Calculated properties

According to WC, the BiMn (11-20) surface (space group P63/mmc) (4.2 Å thick) has an electron work function of 4.22 eV.
According to PBE, Ge has a cell parameter a of 5.759 Å, a calculated density of 5.051 g/cm^3, a nearest-neighbor distance averaged over all atoms of 2.494 Å and an average distance from Ge to its 4 nearest neighbors of 2.494 Å. Measurements on it find a = 5.658 Å (diamond, table headed low temperature) and a density of 5.323 g/cm³ (cubic, 298 K).
At the HSE06@PBE level, the ordered Mg0.5Zn0.5Te (11-20) surface (space group R3m) (8.8 Å thick) shows a VBM depth below vacuum of 6.00 eV.
According to SCAN, V_Na⁰ (next to 3 Cl and 1 P) in Na4K4AsPCl2 (space group Pm) (24 atoms/cell) has a net spin magnetisation per cell of 0.998 μ_B and a largest local spin magnetic moment μ_spin of 0.113 μ_B.
At the PBE level, the δ′-Ti2N (001) surface (space group I41/amd) (6.6 Å thick) shows a N(E) within ~0.2 eV of E_F of 0.678 states/eV per atom.
At the SCAN level, LaPd2Ge2 (space group Fmmm) (under +1.6% of biaxial strain in the (110) plane (on the ordered crystal's own axes)) shows a N(E) within ~0.4 eV of E_F of 0.571 states/eV per atom.
According to WC, TiVO4 (space group Cmmm) has a N(E) within ~0.4 eV of E_F of 0.421 states/eV per atom, a spin polarization P close to the Fermi level of 91.67 % and a largest local spin magnetic moment μ_spin of 0.903 μ_B.
At the LDA level, stishovite (SiO2) shows an average volume per atom of 7.7 Å^3/atom. When SiO2 (P42/mnm) is measured, the volume is 7.79 Å³/atom (diffraction).
At the PBE level, cubic BaZrO3 (space group Pm-3m) shows an ε_s of 65.6. Experimentally, BaZrO3 (Pm-3m) has a static permittivity of 40 (perovskite, ceramic).
At the PBE level, Co_Ti (site 3 of 3) in NiTi3O6 (space group R3) (substituted fraction x = 1/12) shows a net spin magnetisation per cell of 5 μ_B and a largest local spin magnetic moment μ_spin of 2.097 μ_B.
According to rev-vdW-DF2, Cd2Na5As3 (space group I4/mmm) has a N(E) within ~0.4 eV of E_F of 0.129 states/eV per atom.
According to r²SCAN, the ordered Sc0.5Ga0.5N (10-10) surface (space group R-3m) (5.4 Å thick) has a VBM depth below vacuum of 3.62 eV.